Simulation summary

Compound & Space group & Case & Functional & Remark & Result & experiment \\
\hline
BaZn$_{2}$P$_{2}$O$_{8}$ & P2$_{1}$/c, monoclinic & evaluated at temperature T = 300 K & r2SCAN & - & four phonon percent of heat carrying phonons scattering 7; tunnelling percent of conductivity 21 & - \\
K2CaHgF6 & P21/c & - & r2SCAN & - & field gradient Vzz (Hg) -2.74 ×10²¹ V/m²; field gradient's asymmetry (Hg) 0.69; quadrupole coupling size (Hg) 25.6 MHz; highest NQR line (Hg) 13.8 MHz & - \\
Ga7Se10 & R32 & - & r2SCAN + spin-orbit coupling & The holes are so heavy that they may hop rather than move in bands, which the calculation assumes & undoped conductivity over relaxation time (900 K) 2.8e-05 ×10¹⁸ per Ω m s & - \\
chalcopyrite SnMgSb$_{2}$ & - & - & r2SCAN+rVV10 and r2SCAN & - & hole polaron mass 0.28 m_e & - \\
silver mercury iodide & I$\bar{4}$, tetragonal & - & GW (G0W0@r2SCAN) & - & calculated least direct gap 2.76 eV; calculated band gap with spin-orbit coupling 2.52 eV; calculated least direct gap with spin-orbit coupling 2.52 eV & Ag2HgI4 (I-4): band gap 2.45 eV (nanostructure, diffuse reflectance) \\
Y3ReC3 & Cmcm & - & r2SCAN & - & resistivity times mean free path along worst axis 44.4 ×10⁻¹⁶ Ω m² & - \\
Ag$_{2}$SrGeSe$_{2}$S$_{2}$ & C2, monoclinic & - & r2SCAN & - & rms displacement at 298 K (Ag, a) 0.181 Å; rms displacement at 298 K (Ag, b) 0.133 Å; rms displacement at 298 K (Ag, c) 0.173 Å; rms displacement at 298 K (Sr, a) 0.124 Å; rms displacement at 298 K (Sr, b) 0.158 Å; rms displacement at 298 K (Sr, c) 0.152 Å & - \\
VCaP$_{4}$O$_{12}$ & C2/c, monoclinic & evaluated at temperature T = 300 K & r2SCAN+U & - & frequency below which heat is carried (50%) 51 cm-1; frequency below which heat is carried (90%) 221 cm-1 & - \\
Rh4PdPt4 & I4/mmm & - & r2SCAN & - & field gradient's asymmetry (Rh) 0.16; field gradient Vzz (Pd) -0.35 ×10²¹ V/m²; quadrupole coupling size (Pd) 5.52 MHz; highest NQR line (Pd) 1.66 MHz & - \\
InScSe$_{2}$ & R$\bar{3}$m, rhombohedral & n-type carriers & HSE06 + spin-orbit coupling & - & Seebeck coefficient at 300 K (doping 1e+19 per cm³) -375 μV/K; Seebeck coefficient at 300 K (doping 1e+20 per cm³) -187 μV/K & - \\
Ni5Pd & Cmmm & - & r2SCAN + spin-orbit coupling & - & orbital moments (spins along a, Pd) 0.024 μB; orbital moments (spins along c, Pd) 0.025 μB & - \\
YInTe2 & Amm2 & - & r2SCAN+rVV10 shifted to the HSE06 gap & - & onset of direct absorption at 10 per μm 0.98 eV & - \\
YSbSe3 & P21/m & Mn on Sb's site, in the growth that favours it most & r2SCAN+rVV10 with HSE06 band edges & further charges may be stable & formation energy with Fermi level in mid gap 0.25 eV & - \\
Fe2NiIr & Cmmm & - & r2SCAN + spin-orbit coupling & - & orbital moments (spins along a, Fe) 0.067 μB & - \\
TiGe$_{2}$O$_{6}$ & C2/c, monoclinic & Al-for-Ti substitution, in the growth regime where the defect forms most readily & r2SCAN with HSE06 band edges & - & formation energy with Fermi level at valence band top (charge 0) 1.85 eV & - \\
antiperovskite PbSc$_{3}$B & - & hole-type charge carriers & HSE06 + spin-orbit coupling & - & Seebeck coefficient at 600 K (doping 1e+18 per cm³) 24 μV/K; Seebeck coefficient at 600 K (doping 1e+19 per cm³) 25 μV/K; Seebeck coefficient at 600 K (doping 1e+20 per cm³) 33 μV/K; Seebeck coefficient at 600 K (doping 1e+21 per cm³) 70 μV/K & - \\
IrMg$_{2}$Si & P6$_{3}$/mmc, hexagonal & - & r2SCAN & - & field gradient Vzz (Ir) -4.20 ×10²¹ V/m²; field gradient's asymmetry (Ir) 0.00 & - \\
Zn$_{2}$PdY$_{8}$ & C2/m, monoclinic & - & r2SCAN & - & magnetic moment 0.00 μB/atom & - \\
V$_{2}$HgTe$_{4}$ & C2/m, monoclinic & - & r2SCAN+rVV10 & - & field gradient Vzz (Hg) 17.5 ×10²¹ V/m²; field gradient's asymmetry (Hg) 0.52; quadrupole coupling size (Hg) 164 MHz; highest NQR line (Hg) 85.4 MHz & - \\
Ba2V4Te3O18 & C2/c & on the r2SCAN structure & G0W0@r2SCAN, plus r2SCAN's shift by spin-orbit coupling & - & calculated least direct gap 4.73 eV & - \\
ZnMg$_{2}$SeS$_{2}$ & Cmc2$_{1}$, orthorhombic & - & r2SCAN & signs depend on the cell's orientation & Pockels coefficient (r33) -0.18 pm/V & - \\
amorphous 46Bi$_{2}$O$_{3}$–54TeO$_{2}$ (mol%) & - & - & r2SCAN & a learned potential made the glass & static dielectric constant 25.907 & - \\
Rh$_{2}$CoMgC & P4/mmm, tetragonal & - & r2SCAN + spin-orbit coupling & - & orbital moments (spins along c, C) 0.002 μB; orbital moments (spins along b, Co) 0.023 μB; orbital moments (spins along b, Rh) -0.004 μB; orbital moments (spins along b, C) -0.003 μB & - \\
BiMn$_{3}$B$_{4}$O$_{12}$ & C2, monoclinic & - & r2SCAN+U & - & rms displacement at 298 K (Bi, a) 0.074 Å; rms displacement at 298 K (Bi, b) 0.079 Å; rms displacement at 298 K (Bi, c) 0.077 Å; rms displacement at 298 K (Mn, a) 0.062 Å; rms displacement at 298 K (Mn, b) 0.058 Å; rms displacement at 298 K (Mn, c) 0.077 Å & - \\